Computed values

GeSc2S2Te2 (Imm2) by r²SCAN+rVV10 => calculated band gap 0.00 eV
Au7In2Ga2 (C2/m), at 15 GPa by hybrid DFT (HSE06) => calculated band gap 0.00 eV
CdBe3Se2Te2 (R3m, No. 160) by hybrid DFT (HSE06) => calculated band gap 2.72 eV
TiPd2 (I4/mmm), at 20 GPa by DFT (r2SCAN) => calculated band gap 0.00 eV
Pt2P (P4/mmm, No. 123) by HSE12s => calculated band gap 0.00 eV
Mg4Zn2STe5 (P3m1, No. 156) by HSE03+SOC => calculated band gap 0.00 eV
MgAl2O4 spinel (Fd-3m) by WC => calculated band gap 5.30 eV
ScMnGe (Pnma, No. 62) by r²SCAN+rVV10 (remark: not the ground state) => calculated band gap 0.00 eV
VPt2Al4 (R-3m, No. 166), +2% uniaxial strain along [1-100] by DFT (PBEsol) (remark: not the ground state) => calculated band gap 0.00 eV
SeTe (C2/m, No. 12), -2% biaxial strain in the (001) plane by DFT (LDA) (remark: doubtful: it relaxed to a cell whose proportions differ from the given one's by over 8%) => calculated band gap 0.00 eV [observed: unstrained Se0.5Te0.5 (alloy, P3121): optical gap 0.75 eV (approximate, nominal composition, optical absorption)]
Ba2Pt3HgSn4 (P-4m2, No. 115) by HSEsol+SOC => calculated band gap 0.00 eV
Bi2Se3 (Pccn) by CAM-B3LYP => calculated band gap 4.23 eV [observed: Bi2Se3 (tetradymite, R-3m): band gap 0.27 eV (298 K)]
CoRuAl (I4mm, No. 107) by AM05+SOC => calculated band gap 0.00 eV
Si (C2/m) by hybrid DFT (HSE06) => calculated band gap 0.80 eV [observed: Si (phase not stated): band gap 1.12 eV (indirect, intrinsic)]
HfTa2W8 (C2/m, No. 12), +1.5% uniaxial strain along [001] by DFT (PBEsol) => calculated band gap 0.00 eV
Al3Ga4N4P3 (Imm2, No. 44), +4.5% uniaxial strain along [010], other dimensions held by vdW-DF2 (remark: doubtful: the gap is so narrow that the bands may be crossed or inverted) => calculated band gap 0.05 eV
BaSrTi2O6 (R3m) by hybrid DFT (HSE06) => calculated band gap 3.62 eV [observed: BaSrTi2O6 (alloy, Pm-3m): band gap 3.46 eV (film, optical absorption edge)]
L12 FePd3 by HSEsol => calculated band gap 0.00 eV [observed: band gap 0 eV (a metal, no gap)]
L12 Pt3Ag (Pm-3m), +1% uniaxial strain along [110] by hybrid DFT (HSE06) => calculated band gap 0.00 eV
ZrAg3 (Pm-3m, No. 221), on the lattice of VAg3 by DFT (r2SCAN) => calculated band gap 0.00 eV
CaSrZn2Sn2 (P-3m1, No. 164) by DFT (r2SCAN) => calculated band gap 0.00 eV
CSe2 (Pnma, No. 62) by DFT (LDA) => calculated band gap 1.41 eV
Mo4Ag (I4/m) by HISS => calculated band gap 0.00 eV
Ba2GeTe4 (P21/m, No. 11) by DFT (LDA) => calculated band gap 0.47 eV
Pt2CuAl4 (C2/m, No. 12) by HSEsol => calculated band gap 0.00 eV
Ag2ZnSnS2Te2 (Aem2) by DFT (LDA) => calculated band gap 0.00 eV
CoAu3In2 (Cm, No. 8) by HSEsol => calculated band gap 0.00 eV
ZrSeTe (P-1, No. 2), on the lattice of ReSeTe by HSE06+D3(BJ) => calculated band gap 0.00 eV
SrHfO3 (R-3c, No. 167) by DFT (PBEsol) => calculated band gap 4.09 eV [observed: SrHfO3 (cubic perovskite, Pm-3m): band gap 6.1 eV]
LiCa5Zn5Sn (Imm2, No. 44) by HISS => calculated band gap 0.00 eV
AlB2N2P (P3m1, No. 156), at 6 GPa by hybrid DFT (HSE06) => calculated band gap 0.84 eV
Pd3Si4 (C2/m), +2% biaxial strain in the (001) plane, other dimensions held by DFT (r2SCAN) => calculated band gap 0.00 eV